Computed values

Crystal; Symmetry; System; Theory; Calculated lowest direct band-gap energy E_dir [eV]; experimental value
yttrium orthotantalate(1 0 0); I-4m2; 4.0 Å thin film; HSE06@PBE; 6.416; bulk YTaO4 (C2/c): band gap = 5.0 eV (transmittance)
ordered Sn0.5Si0.5O2(1 0 0); P-42_1m; 8.9 Å thin film; HSE03; 3.443; -